DFT results

According to HSE06, tetragonal Na2HgS2 (I4/mmm, No. 139) has a calculated smallest direct gap of 2.860 eV.
At the r2SCAN+D3(BJ)-ATM level, rhombohedral ScZn3InO6 (R3m, No. 160) (lattice parameters set to ScZn3GaO6 values) shows a calculated smallest direct gap of 0.949 eV.
According to HSE06+D3(BJ), monoclinic HfSn2S4Se2 (Cm, No. 8) (-2.4% (001) biaxial strain) has a calculated smallest direct gap of 1.591 eV, an energy relative to the unstrained cell of 13.56 meV/atom and a mean in-plane stress, positive in tension of -4.135 GPa.
According to r2SCAN+rVV10, monoclinic AlBN2 (Cm, No. 8) (under biaxial strain of +1% in the (010) plane, other dimensions fixed) has a calculated smallest direct gap of 3.309 eV.
At the PBEsol0 level, tetragonal CaSiAs2 (I-42d, No. 122) shows a calculated smallest direct gap of 2.609 eV.
Experimentally, YTaN2O (alloy, Pnma) has a band gap of 2.1 eV (diffuse reflectance). At the HSE06 level, orthorhombic YTaN2O (Pmc21, No. 26) shows a calculated smallest direct gap of 3.047 eV and a hole mass (harmonic mean over directions) of 0.686 m_e.
At the TASK level, tetragonal ordered Mg0.75Zn0.25O (I-42m, No. 121) shows a calculated smallest direct gap of 4.719 eV.
According to SCAN+rVV10, hexagonal NaTlS2 (P-6m2, No. 187) has a calculated smallest direct gap of 0.357 eV.
At the HSE06 level, tetragonal PbSe2 (I4/mcm, No. 140) shows a calculated smallest direct gap of 0.761 eV.
According to r2SCAN+D3(BJ)-ATM, TiZrS3Se (Cm) (on the lattice of HfZrS3Se) has a calculated smallest direct gap of 0.748 eV.
At the r2SCAN level, orthorhombic B2NP (Pmn21, No. 31) (P = 3 GPa) shows a calculated smallest direct gap of 0.966 eV.
According to HSE06+D3(BJ), monoclinic Al2Se5 (C2/m, No. 12) (-2% [010] uniaxial strain) (remark: doubtful: the k-points may have missed a band edge, or a crossing of bands) has a calculated smallest direct gap of 2.500 eV.